Simulation summary

| crystal | symmetry | case | theory | remark | result | experimental value |
|---|---|---|---|---|---|---|
| Ti6ZnSn | P-6m2 | +1% biaxial strain in the (11-20) plane, other dimensions held | PET-OMAD-S (machine-learned potential) | - | energy relative to the unstrained cell 2.709 meV/atom; mean in-plane stress, positive in tension 2.539 GPa | - |
| SnTiZrSe₆ | - | ultrathin sheet | hybrid DFT (HSE06) | - | ionization potential 6.20 eV | - |
| tetragonal VTaC₂ | P4/mmm, #123 | - | SCAN | - | formation energy -0.54 eV per atom | - |
| monoclinic Zr₂HfCo₆Si₆ | C2/m, #12 | +1.5% uniaxial strain along [100], other dimensions held | DFT (LDA) | - | density of states within about 0.4 eV of the Fermi level 0.564 states/eV per atom; energy relative to the unstrained cell 3.307 meV/atom; uniaxial stress, positive in tension 5.386 GPa | - |
| TiWVC2 | R3m | +3.6% biaxial strain in the (0001) plane | DFT (r2SCAN) | - | lattice constant a 3.119 Å; lattice constant c 20.80 Å; density 8.716 g/cm³; mean distance to the nearest neighbour 2.114 Å; shortest distance from W to its first shell of neighbours 2.091 Å; longest distance from W to its first shell of neighbours 2.091 Å | - |
| Cu | - | - | optB86b-vdW | - | density of states within about 0.2 eV of the Fermi level 0.297 states/eV per atom; mean Fermi velocity 11.06 10⁵ m/s; shear modulus (Hill average) 53.00 GPa; Young's modulus (Hill average) 142.2 GPa; elastic constant C11 185.6 GPa; elastic constant C12 130.9 GPa | shear modulus 45 GPa (fcc), Young's modulus 129.8 GPa (fcc), C11 167 GPa (fcc, 300 K, electromagnetic acoustic resonance), C12 123 GPa (fcc, single crystal, 298 K) |
| trigonal Ti₂HfN₃ | P3̄m1, #164 | - | DFT (r2SCAN) | doubtful: it includes the strain energy of another functional's geometry | formation energy -1.96 eV per atom | - |
| HfSb | Pm-3m | on the lattice of HfPb | DFT-PBEsol | - | mean distance to the nearest neighbour 3.093 Å; mean distance from the Sb site to its 8 nearest neighbours 3.093 Å | - |